[optB88-vdW] (010)-oriented Tl2PdClBr3 surface (Amm2), 20.2 Å slab: ionization energy = 5.3 eV
[PBEsol+DMFT] TaMoCN (P-3m1): highest long-lived on-site d-electron moment in the paramagnetic (PM) phase = 0.112 μB, maximum instantaneous local moment of a d shell = 1.729 μB
[r2SCAN+rVV10] (110)-oriented Ni3CuAl2 surface (P4/mmm), 4.1 Å slab: workfunction = 4.8 eV
[HSE06] orthorhombic PtSi (Pnma), Cu atom occupying a Pt lattice site (Cu_Pt), doped with 6.25% copper: N(E) within ~0.4 eV of EF = 0.209 states/eV per atom
[rev-vdW-DF2] La3YSb4 (Cmmm), Zr atom occupying an Y lattice site (Zr_Y), on 1 of 4 sublattice sites: N(E) within ~0.4 eV of EF = 0.210 states/eV per atom
[HSE06] LiSc2RuO6 (P2_1/c), neutral O vacancy (V_O) (site 2 of 3), 40-atom cell, μi = μi(pure element) (remark: not the ground state; doubtful: it includes the strain energy of another functional's geometry): defect formation energy = 3.2 eV
[PET-OMat-S (machine-learned potential)] La3Au3Al5Ga (Cm): cell volume per atom = 23 A^3/atom
[r2SCAN+rVV10] BaAlGeF (P4/nmm), neutral Cu interstitial (Cu_i), 32-atom cell, μi = μi(pure element): defect formation energy = 1.8 eV
[PBEsol] HgGa4P4Se (R3m), (11-20) surface, 7.8 Å film: ionization energy = 5.4 eV
[r2SCAN+SOC] Pt5Ag3 (Cmmm), neutral Ag vacancy (next to 4 Ag and 8 Pt), 32-atom cell, Pt-rich (remark: doubtful: it includes the strain energy of another functional's geometry): defect formation energy = 1.0 eV
[r2SCAN] Cd5ZnTe6 (R3), Sb atom occupying a Te lattice site (Sb_Te) (site 3 of 4), on 1 of 12 sublattice sites: unit-cell edge length a = 7.895 Å, lattice constant c = 22.66 Å, mean distance between the dopant and its 4 nearest neighbours = 2.769 Å, ΔV/V (per-atom volumes) = -0.278 %
[HSE06+D3(BJ)] monoclinic TaTe2 (C2/m): N(E) within ~0.4 eV of EF = 0.268 states/eV per atom
[HSE12s] Sr2MgIr4Ge3 (P-4m2): N(E) within ~0.4 eV of EF = 0.304 states/eV per atom
[r2SCAN] Hf5Si3 (P6_3/mcm), Sc atom occupying a Hf lattice site (Sc_Hf) (15-fold site), doped with 5% scandium: unit-cell edge length a = 7.863 Å, lattice constant c = 5.494 Å, mean distance between the dopant and its 15 nearest neighbours = 3.191 Å, ΔV/V (per-atom volumes) = 0.298 %
[HSEsol] CoAu2Zn5 (I4/mmm), (100) surface, 3.9 Å film: workfunction = 4.4 eV
[r2SCAN] delafossite PdCoO2 (R-3m): unit-cell edge length a = 2.830 Å, lattice constant c = 17.76 Å [measured: a = 2.83, c = 17.73 Å (3R delafossite, 300 K)]
[PBEsol] Ti3Pd2Al2 (R-3m): N(E) within ~0.4 eV of EF = 0.898 states/eV per atom, degree of spin polarisation around EF = 6.74 %, largest local magnetic moment (spin contribution) = 0.805 μB
[r2SCAN] Zr3Ti3FeSe2 (P31m): E_f = -0.6 eV atom⁻¹
[r2SCAN] AuCu (Pm-3m), Pt atom occupying an Au lattice site (Pt_Au), on 1 of 16 sublattice sites: N(E) within ~0.4 eV of EF = 0.278 states/eV per atom
[r2SCAN+SOC] (010)-oriented TiPtSi2 surface (Pmn2_1), 5.6 Å slab: workfunction = 4.3 eV
[BEEF-vdW] Mg2C3 (C2/m), W atom occupying a Mg lattice site (W_Mg), on 1 of 16 sublattice sites (remark: doubtful: the cell isn't fully relaxed): net spin magnetic moment per cell = 1.243 μB, largest local magnetic moment (spin contribution) = 0.803 μB
[vdW-DF2] WMoSe2Te2 (C2/m): mh* (harmonic average over directions) = 1.237 mₑ
[PBEsol] (010)-oriented KCO2H surface (Cmcm), 10.2 Å slab: electron affinity (EA) = 2.4 eV
[LDA] Ta3V3Si2Ge (P-6) (remark: doubtful: it includes the strain energy of another functional's geometry): E_f = -0.5 eV atom⁻¹